Within HSE06, cubic YAgCs2Cl6 in Fm-3m is found to have a theoretical least direct gap of 5.72 eV.
orthorhombic Bi2Os in Pnnm was studied in HSE06, where its theoretical least direct gap equals 1.09 eV and its density equals 14.22 g/cm³.
Experimentally, YPtSb (F-43m) has a band gap of 0.16 eV (high-temperature resistivity). Within HSE06, YPtSb in F-43m is found to have a theoretical least direct gap of 0.89 eV.
rhombohedral ZnK4As2 in R-3m was studied in HSE06, where its theoretical least direct gap equals 1.49 eV.
Within HSE06, cubic LuAgCs2Br6 in Fm-3m is found to have a theoretical least direct gap of 4.84 eV.
Within HSE06, Ba2BiScO6 in Fm-3m is found to have a theoretical least direct gap of 3.49 eV.
Within HSE06, cubic ZnHg3Te4 in P-43m is found to have a theoretical least direct gap of 0.49 eV.
Within HSE06, rhombohedral TlNaSe2 in R-3m is found to have a theoretical least direct gap of 0.91 eV.
rhombohedral Na2ZnC2O6 in R-3m was studied in HSE06, where its theoretical least direct gap equals 4.69 eV.
Experiment gives NaInO2 (R-3m) a band gap of 3.9 eV (rhombohedral delafossite, powder, diffuse reflectance spectroscopy). rhombohedral sodium indate in R-3m was studied in HSE06, where its theoretical least direct gap equals 3.67 eV.
monoclinic dipotassium hexafluorozirconate in C2/c was studied in HSE06, where its theoretical least direct gap equals 8.04 eV.
half-Heusler CdLiSb was studied in HSE06+D3, where its theoretical least direct gap equals 1.30 eV, its density equals 5.76 g/cm³ and its energy above competing phases equals -58 meV/atom.